DFT results

r2SCAN+rVV10 gives La2TcFeSi2 in No. 115 a formation energy of -0.5 eV per atom. r2SCAN meta-GGA gives Mn2Be17 in No. 12 a formation energy of -0.1 eV per atom. r2SCAN meta-GGA predicts that tetragonal YbC2 has a formation energy of -0.3 eV per atom. As measured, YbC2 (I4/mmm) has a formation enthalpy of -17.9 kcal/mol, or -0.259 eV/atom (298.15 K). r2SCAN+U predicts that CeOCl in No. 129 has a formation energy of -3.5 eV per atom. In the lab, it shows a formation enthalpy of -3.45 eV/atom (298 K). r2SCAN meta-GGA predicts that TlSiTe2 in No. 12 (non-spin-polarized) has a formation energy of -0.2 eV per atom. r2SCAN+rVV10 gives Fr2CuTaS4 in C2 a formation energy of -1.3 eV per atom. r2SCAN+U+rVV10 gives MnTiI5 in No. 2 a formation energy of -0.9 eV per atom. r2SCAN meta-GGA predicts that CoMnFe2O6 in No. 146 has a formation energy of -1.7 eV per atom. r2SCAN+U gives layered Li2MnO3 in No. 12 a formation energy of -2.2 eV per atom. Measurements on Li2MnO3 (C2/m) find a formation enthalpy of -1230 kJ/mol (powder, quoted experimental value). r2SCAN+D4 predicts that IrTe2I in No. 14 has a formation energy of -0.3 eV per atom. HSE06 hybrid DFT predicts that Hf7Ti3O20 in No. 13 has a formation energy of -3.5 eV per atom. r2SCAN meta-GGA predicts that TlLuF6 in No. 174 has a formation energy of -3.2 eV per atom. r2SCAN meta-GGA gives Lu4YAc3O12 in Pm a formation energy of -3.8 eV per atom. r2SCAN meta-GGA predicts that Cu2ZnTiS4 in No. 121 has a formation energy of -0.9 eV per atom. r2SCAN meta-GGA predicts that BaMg3TiN4 in No. 8 has a formation energy of -1.2 eV per atom. r2SCAN+rVV10 gives CaNi3 in No. 166 a formation energy of -0.1 eV per atom.